## zinc blende CdSe [F-43m, No. 216]
LDA results
isotropic shear modulus: 16.4 GPa
isotropic Young's modulus: 45.1 GPa
isotropic Poisson's ratio: 0.371
elastic constant C11: 70.4 GPa
elastic constant C12: 51.8 GPa
elastic constant C13: 51.8 GPa
experiment: CdSe (F-43m): Young's modulus = 53 GPa (film, on GaSb (211)B substrate, nanoindentation); CdSe (P63mc): shear modulus = 15.3 GPa, Poisson's ratio = 0.37

## kagome Sn2Fe3 [R-3m, No. 166]
HSEsol results
lattice constant a: 5.319 Å
lattice constant c: 20.281 Å
experiment: a = 5.344, c = 19.845 Å (rhombohedral)

## rock salt HfN
RPBE results
isotropic shear modulus: 145 GPa
isotropic Young's modulus: 364 GPa
isotropic Poisson's ratio: 0.259
elastic constant C11: 538 GPa
elastic constant C12: 108 GPa
elastic constant C13: 108 GPa
experiment: shear modulus = 141 GPa (isotropic average), Young's modulus = 420 GPa (ceramic, 298 K, stoichiometric, porosity unknown), Poisson's ratio = 0.25 (cubic), C11 = 679 GPa (295 K, neutron scattering), C12 = 119 GPa (295 K, neutron scattering)

## Lu2O3 [Ia-3]
r²SCAN0 results
volume: 13.9 Å³ per atom
experiment: volume = 14.04 Å³/atom (diffraction)